Q: What does PBEsol give for MnCoP (#189)?
A: The net spin moment is 1.0 μB/atom.
In the lab, MnCoP (Pnma) shows a net moment of 1.01 μB/atom (from the magnetisation).